DFT results

We ran hybrid DFT (HSE06) on Ga2Al5As4Sb3 [R3m] and found that its calculated minimum vertical band gap is 0.522 eV. When Cu2ZnSiS4 [Pmn21] is calculated with MGGAC, the median energy of optical excitations is 6.819 eV. We ran PET-OMAD-S (machine-learned potential) on ordered Mg0.2Cd0.4Hg0.4S [C2/m] and found that its Voigt–Reuss–Hill shear modulus is 30.16 GPa, its Young's modulus E in the Hill approximation is 79.50 GPa, its VRH Poisson's ratio is 0.318, its isotropic aggregate VP is 4.051 km s⁻¹, its shear sound speed (polycrystalline) is 2.094 km s⁻¹ and its ΘD (elastic) is 259.0 K. When C30H10F6N2O4S2 [P21/c] (under 4 GPa) is calculated with rSCAN, the calculated bandgap energy is 0.63 eV. We ran DFT (r2SCAN) on Sc4PdPt3 [R-3m] (lattice fixed to that of Sc4PdNi3) and found that its average nearest-neighbour interatomic distance is 2.756 angstrom and its mean first-shell distance at the Pt site is 2.906 angstrom. We ran CHGNet 0.3.0 (machine-learned potential) on vacancy-ordered double perovskite Cs2TeBr6 [Fm-3m] and found that its mean atomic volume is 40.0 Å³ per atom. When it is measured, the volume is 35.71 Å³/atom (diffraction). We ran DFT (LDA) on PtAuBi2 [P-3m1] and found that its mean atomic volume is 23.8 Å³ per atom. We ran v2-sregTM on TiFePb [Cmcm] and found that its net spin moment is 0.01 μB per atom. When In3S4 [Fd-3m] is calculated with revTPSS (remark: doubtful: it includes the strain energy of another functional's geometry), the ΔHf is -0.50 eV/atom. We ran hybrid DFT (HSE06) on Mn6Te5S [R32] (remark: not the ground state; doubtful: it relaxed to a cell whose proportions differ from the given one's by over 8%) and found that its net spin moment is 2.50 μB per atom. We ran RPA@r²SCAN on TiTaMo4 [Cmmm] and found that its ΔHf is -0.16 eV/atom. When MgTiFe4 [F-43m] (+0.5% axial strain in the [111] direction) is calculated with DFT-PBEsol (remark: doubtful), the mean atomic volume is 12.4 Å³ per atom.